Calculated properties

r²SCAN predicts that a C2HfSi(11-20) slab (space group P3m1) (film thickness 8.4 Å) has a calculated band gap of 1.45 eV. GGA-PBE predicts that a monoclinic copper germanium sulfide(010) slab (space group Cc) (film thickness 17.0 Å) has a calculated band gap of 0.32 eV. In the lab, bulk Cu2GeS3 (Cc) shows a band gap of 1.59 eV (exciton photoluminescence).